Calculated properties

At the vdW-DF3-opt2 level, chalcopyrite FeAgSe2 in I-42d, #122 shows a Fe spin moment of 2.99 Bohr magnetons.
At the BLYP level, orthorhombic lanthanum ferrite in Pnma, #62 shows a Fe spin moment of 3.57 Bohr magnetons. As measured, it has an ordered moment of 4.6 μB (orthorhombic perovskite, for Fe).
At the rev-vdW-DF2 level, spinel iron orthogermanate shows a Fe spin moment of 3.40 Bohr magnetons. Experiment gives Fe2GeO4 (Fd-3m) an ordered moment of 3 μB (for Fe, give or take 0.1, in a non-coplanar order with six propagation vectors, by neutron diffraction, on a single crystal).
According to vdW-DF2, orthorhombic iron ditelluride has a Fe spin moment of 0.00 Bohr magnetons.
According to LAK, hexagonal Fe2BP3O12 in P63/m, #176 has a Fe spin moment of 3.99 Bohr magnetons.
According to PBE+U, rhombohedral Fe2LuO4 in R-3m, #166 has a Fe spin moment of 3.68 Bohr magnetons.
According to AM05, KFeO2 in Pbca has a Fe spin moment of 3.10 Bohr magnetons. Experiment gives KFeO2 (Pbca) an ordered moment of 3.91 μB (for Fe, neutron powder diffraction).
At the vdW-DF2 level, rutile FeF2 in P42/mnm shows a Fe spin moment of 3.32 Bohr magnetons. When it is measured, the ordered moment is 4 μB (for Fe, 23 K).